| Formula | Space group | Case | experiment | Theory | Remark | Result |
|---|---|---|---|---|---|---|
| SnAl₂MgO₆ | P3̄m1 | - | - | HSEsol | - | calculated electronic band gap 1.4 eV |
| GeGaSbSe | P3m1 | - | - | BEEF-vdW | without LO-TO splitting | maximum zone-center phonon frequency (no LO-TO splitting) 270 cm⁻¹ |
| Ti₃Sb | Pm3̄n | -2.4% biaxial (001) strain at constant perpendicular cell length | - | r²SCAN | doubtful: two programs disagree under PBEsol | elastic strain energy 21.64 meV atom⁻¹ |
| RbCs₃S₂ | P4̄m2 | - | - | SevenNet-l3i5 (machine-learned potential) | - | E_f -1.0 eV atom⁻¹ |
| BSe | Fmm2 | - | - | LAK | doubtful: it includes the strain energy of another functional's geometry | total-energy difference E − E_R3m 0.66 meV atom⁻¹ |
| CoMgK₂H₆ | P3̄m1 | pressure: 7.5 GPa | - | HSE | - | atomic volume 11 Å^3/atom |
| CuCa₂LiO₄ | P4/mmm | - | - | HSE | - | calculated electronic band gap 1.8 eV |
| TaV₅ | P6̄2m | - | - | HSE | - | electronic density of states near the Fermi level (within about 0.2 eV) 1.174 states/eV per atom |
| InMg₂Rh₃ | P4/mmm | - | - | r²SCAN | - | ρ 8.522 g/cc; average nearest-neighbor distance ⟨dNN⟩ 2.703 angstrom; lattice parameter a 3.138 angstrom; length of lattice vector c 9.343 angstrom; average Mg-site bond length (14 nearest neighbors) 2.881 angstrom |
| Hf₆Sc₂AsP₃ | Amm2 | with the lattice vectors of Sc₂Ti₆AsP₃ | - | GGA-PBEsol | - | electronic density of states near the Fermi level (within about 0.4 eV) 0.468 states/eV per atom |
| Sn₂Mn₃ | Pnma | -2.25% biaxial (001) strain at constant perpendicular cell length | - | HSE | - | calculated electronic band gap 0.0 eV |
| CuCa₂Ge₂ | C2/m | uniaxial strain ε = -1% along [100] | - | GGA-PBEsol | - | atomic volume 21 Å^3/atom |
| Cd₄SSe₃ | Cmmm | - | - | PET-OMat-S (machine-learned potential) | - | E_f -0.5 eV atom⁻¹ |
| Ni₇PtMnFe₃ | Pmmm | - | - | SevenNet-0 (machine-learned potential) | - | shear modulus (VRH average) 51.31 GPa; Young's modulus E in the Hill approximation 138.6 GPa; Poisson's ratio (Voigt–Reuss–Hill average) 0.351; polycrystalline longitudinal sound velocity 4.762 km s⁻¹; speed of sound (shear waves, polycrystal) 2.283 km s⁻¹; ΘD (elastic) 337.2 K |
| TaLiO₃ | Pnma | - | TaLiO3 (R3c): volume 10.56 Å³/atom (diffraction) | HSE | - | atomic volume 10 Å^3/atom |
| CuSrSCl | P4/nmm | - | - | GGA-PBEsol | - | atomic volume 20 Å^3/atom |